Computed values

We ran G0W0 from r2SCAN on RuThP<sub>8</sub> [P-31c] (start: r²SCAN, carriers: holes) and found that its G0W0 hole effective mass along the lightest direction is 0.88 mₑ, its G0W0 hole effective mass along the heaviest direction is 1.25 mₑ, its assured hole density-of-states effective mass (G0W0) is 3.12 mₑ, its hole complexity factor (G0W0) is 5.8 and its assured N<sub>v</sub>*K* for holes from single-shot GW is 5.8.

When Bi<sub>2</sub>BaKO<sub>6</sub> [Fm-3m] is calculated with DFT-r2SCAN, the smallest principal value of ħω_p is 3.97 eV, the ω<sub>p</sub>,mid/ω<sub>p</sub>,max (principal values) is 1, the flat-surface solar absorptance is 56 %, the T<sub>vis</sub> (daylight, 10 nm thick film) is 84 %, the plasmonic figure of merit −ε′/ε″ at 633 nm is 0.00 and the reflectance at 633 nm is 5 %.

We ran DFT-HSE06 on Cu<sub>2</sub>GeO<sub>3</sub> [Cmc2<sub>1</sub>] and found that its volume is 20.2 Å^3/atom.

When HgSi<sub>2</sub>O<sub>5</sub> [P-1] is calculated with r2SCAN0, the net magnetization is 0.00 μB per atom.

When Al<sub>2</sub>Fe<sub>2</sub>As<sub>2</sub>O<sub>9</sub> [Pbam] (temperature: 300) is calculated with r2SCAN+U (remark: without scattering by spins), the lattice thermal conductivity along the most conductive direction at 300 K (BTE, r2SCAN+U) is 11.85 W m⁻¹ K⁻¹, the average lattice thermal conductivity of the isotopically pure crystal at 300 K (BTE, r2SCAN+U) is 9.20 W m⁻¹ K⁻¹, the a-axis lattice thermal conductivity κ<sub>lat</sub> at 300 K (r2SCAN+U, phonon BTE) is 6.01 W m⁻¹ K⁻¹, the b-axis κ<sub>L</sub> at 300 K from the phonon BTE with r2SCAN+U is 9.62 W m⁻¹ K⁻¹ and the r²SCAN+U Boltzmann transport lattice thermal conductivity κ<sub>lat</sub> along [001] at 300 K is 11.85 W m⁻¹ K⁻¹.

We ran DFT-r2SCAN on LiK<sub>2</sub>AsO<sub>4</sub> [Pbca] and found that its net magnetization is 0.00 μB per atom.

We ran r2SCAN+U on LiCrTe<sub>2</sub>O<sub>6</sub> [P3] and found that its mass density is 5.02 g/cm³ and its energy relative to competing phases is 17 meV/atom.

We ran DFT-r2SCAN on Co<sub>4</sub>W<sub>2</sub>Ti<sub>2</sub>CaNaGeAs<sub>5</sub> [Pm] and found that its theoretical band gap is 0.63 eV.

We ran DFT-PBEsol on zinc phosphate [R-3m] and found that its volume is 9.9 Å^3/atom. Experimentally, Zn3(PO4)2 (C2/c) has a volume of 12.80 Å³/atom (diffraction).

When rocksalt magnesium sulfide (temperature: 300) is calculated with Boltzmann equation in the hybrid HSE06, the directionally averaged HSE06 κ<sub>L</sub> at 300 K is 15.7 W m⁻¹ K⁻¹, the HSE06-BTE phonon thermal conductivity at 300 K, minimised over all directions is 15.73 W m⁻¹ K⁻¹, the ratio of κ<sub>L</sub> along the most conductive direction to that along the least conductive at 300 K (Boltzmann transport, HSE06) is 1.00, the mean relative phonon linewidth at 300 K (BTE, HSE06) is 1.48 % and the ratio of coherences' conductivity κ<sub>C</sub> to total lattice thermal conductivity at 300 K (Boltzmann equation, HSE06) is 1.33 %.

We ran DFT-r2SCAN on the (112) surface of D022 TaNi3 [I4/mmm] (no spin) and found that its surface energy is 2.57 J/m².

When In<sub>3</sub>Ac [Pm-3m] is calculated with DFT-PBEsol, the ΔH<sub>f</sub> is -0.42 eV/atom.

When TiSi5O12 [C2] is calculated with DFT-r2SCAN, the net magnetization is 0.00 μB per atom.

When the ordered CuBSe<sub>0.5</sub>S<sub>1.5</sub>(210) surface [C2] is calculated with DFT-r2SCAN, the surface energy is 0.44 J/m².

When iron(III) niobate [P-42<sub>1</sub>m] is calculated with r2SCANh, the theoretical minimum direct band gap is 3.12 eV, the theoretical band gap including spin-orbit coupling is 3.08 eV, the mass density is 5.35 g/cm³ and the energy relative to competing phases is 24 meV/atom. Measurements on FeNbO4 (phase not stated) find a band gap of 2.05 eV (indirect, photoelectrolysis quantum efficiency). Measurements on FeNbO4 (alloy, Pbcn) find a band gap of 2.08 eV (photoelectrochemical spectral response).

We ran DFT-PBEsol on La3Ni [Pnma] and found that its volume is 28.2 Å^3/atom.

When the (100) surface of MgGaAlGeAs4 [I-4] is calculated with DFT-r2SCAN, the surface energy is 1.00 J/m².

When Pd<sub>2</sub>RhMn<sub>3</sub> [C2/m] is calculated with DFT-r2SCAN, the ΔH<sub>f</sub> is -0.50 eV/atom.

We ran DFT-r2SCAN on NiMn<sub>3</sub>ThP<sub>12</sub> [R-3] and found that its ΔH<sub>f</sub> is -0.53 eV/atom.

We ran r2SCAN+rVV10 on KAgIn2Se4 [R-3m] and found that its volume is 24.4 Å^3/atom.

When Co<sub>2</sub>NaAs<sub>2</sub> [I4/mmm] is calculated with phonons alone in r2SCAN, at 300 K, the electron MFP at 300 K from r²SCAN is 6.7 nm.

When Ga<sub>2</sub>BaLiNaO<sub>2</sub>N<sub>2</sub> [P2/m] is calculated with DFT (LDA), the ΔH<sub>f</sub> is -1.53 eV/atom.

When WRb<sub>2</sub>O<sub>2</sub>F<sub>4</sub> [P-1] is calculated with Boltzmann equation in r2SCAN, the average phonon linewidth-to-frequency ratio at 300 K from the Boltzmann transport equation with r2SCAN is 8.70 %.

When the Be<sub>3</sub>Ru(213) surface [I4/mmm] is calculated with DFT-r2SCAN, the surface energy is 2.51 J/m².

When Tl2HgS2 [P-1] is calculated with r2SCAN+rVV10, the volume is 27.5 Å^3/atom.

When GaLiGe<sub>2</sub>Si<sub>5</sub>As<sub>2</sub> [P31m] is calculated with r2SCAN+rVV10, the mass density is 3.64 g/cm³, the energy relative to competing phases is 37 meV/atom and the cohesive energy is 4.07 eV/atom.

When ZnH2 [Cmce] is calculated with DFT-HSE06, the theoretical minimum direct band gap is 3.44 eV.

When Mg<sub>3</sub>GeSe<sub>4</sub> [P4/nmm] is calculated with DFT-HSE06, the theoretical band gap is 0.88 eV.

We ran DFT-r2SCAN on NbTiGdCaO<sub>7</sub> [Imma] and found that its net magnetization is 0.00 μB per atom.

When YTaRu3OsSn2 [R3m] is calculated with DFT-r2SCAN, the volume is 16.8 Å^3/atom.

When the (100) surface plane of potassium cuprate(III) [Pmmm] is calculated with DFT-r2SCAN, the ionisation energy is 2.87 eV.

We ran DFT-HSE06 on In<sub>4</sub>Rb<sub>9</sub>As<sub>7</sub> [Cmce] and found that its theoretical band gap is 1.06 eV.